First-principles data

PBEsol gives anhydrite II (calcium sulphate) (uniaxial strain ε = -0.8% along [100]) a lowest ω_opt(Γ) (< 0 if imaginary) of 60.79 cm⁻¹, a lattice thermal conductivity (κ_xx + κ_yy + κ_zz)/3 at 300 K of 5.074 W/m·K and a directionally averaged lattice thermal conductivity at 300 K without isotope scattering of 5.114 W/m·K. Measurements on unstrained CaSO4 (anhydrite, Cmcm) find a thermal conductivity of 5.1 W/(m K) (298 K, average of literature measurements, mostly 20-35 C).
r2SCAN+D3(BJ)-ATM gives BeZnTe2 in Pmn21 (+2.4% uniaxial strain along [001]) an average ε_∞ of 7.372 and a static refractive index n(0) averaged over directions of 2.715.
HSE06 gives K2Mg2PSb in P4mm a calculated energy band gap of 1.90 eV.
LDA gives ZnAlAsS in R3m (remark: doubtful) an average ε_∞ of 7.812 and a static refractive index n(0) averaged over directions of 2.795.
r2SCAN+SOC predicts that Ba2LaRuO6 in R-3 (uniaxial strain ε = +1% along [0001]) (remark: not the ground state) has a largest on-site spin moment of 2.087 μB and a maximum on-site orbital magnetic moment (absolute value) of 0.023 μB. As measured, unstrained Ba2LaRuO6 (P-1) has an ordered moment of 1.96 μB (powder, for Ru, neutron diffraction).
HSE06 predicts that Zn2Sn2Se3Te in Cm (remark: doubtful: it relaxed to a cell whose proportions differ from the given one's by over 8%) has a directionally averaged hole effective mass (harmonic mean) of 0.465 m0.
SCAN gives CsRb2Au3Bi2 in R-3m (remark: doubtful) an effective mass of electrons of 0.35 m0.
r2SCAN+D4 predicts that InGaAl4N3P3 in Cm (+3% uniaxial strain along [100], other dimensions held) has an energy difference ΔE with respect to the unstrained lattice of 9.217 meV/atom and an applied uniaxial stress (σ > 0 for tension) of 6.176 GPa.
TPSSh predicts that ScAgTe2 in P-3m1 has a calculated energy band gap of 0.68 eV.
r2SCAN gives Ca3Al2Se6 in R3 a lowest ω_opt(Γ) (< 0 if imaginary) of 42.21 cm⁻¹, an average ε_∞ of 4.774, a static refractive index n(0) averaged over directions of 2.185 and a Δn (n_e − n_o) of -0.025.
HSE06 gives K3Mg2BiO6 in C2/m a calculated direct gap E_g,dir of 3.871 eV.
mBJ predicts that MgGeO3 in P21/m (remark: doubtful) has a directionally averaged hole effective mass (harmonic mean) of 4.059 m0.
LDA predicts that Sn3NO4F3 in R3 has a V/N of 15.3 A^3/atom.
BEEF-vdW predicts that Zr3SSeTe4 in P3m1 has a calculated energy band gap of 0.00 eV.
HSE06 gives Y2GeMoO8 in I-4 a calculated energy band gap of 4.03 eV.
HLE16 gives Li2PbGeS4 in I-42m (uniaxial strain ε = -1.2% along [001]) an average ε_∞ of 5.604, a static refractive index n(0) averaged over directions of 2.367 and a Δn (n_e − n_o) of 0.028.